Benchmark for FeO (Fm-3m)

Volume. Experiment gives 10.12 Å³/atom (298 K, diffraction). Calculations give 10 Å³/atom with DFT-PBE, 9.87 Å³/atom with rVV10, 9.697 Å³/atom with DFT-r2SCAN, 9.29 Å³/atom with AM05, 9.87 Å³/atom with r²SCAN+D4, 9.65 Å³/atom with optB88-vdW, 9.39 Å³/atom with vdW-DF-cx, 9.49 Å³/atom with r²SCAN+D3, 10.23 Å³/atom with SevenNet-l3i5 (machine-learned potential), 9.61 Å³/atom with rev-vdW-DF2, 9.105 Å³/atom with DFT (LDA), 9.588 Å³/atom with DFT-PBEsol, 9.62 Å³/atom with revPBE+D3 and 10.38 Å³/atom with r²SCAN+U.

Transverse speed of sound. Measurements give 3.06 km/s (rock salt, polycrystal). Calculations give 3.13 km/s with r²SCAN+U and 3.43 km/s with DFT (LDA).

C44. Experiment gives 45.9 GPa (cubic, single crystal, nonstoichiometric wüstite, zero-pressure value of linear fit below 4.7 GPa, GHz ultrasonic interferometry) and 46 GPa (wüstite, single crystal). Calculations give 84.8 GPa with DFT (LDA), 35.37 GPa with DFT-PBE, 33.76 GPa with DFT-PBEsol, 81.9 GPa with r²SCAN+U and 49.54 GPa with PET-OMat-S (machine-learned potential).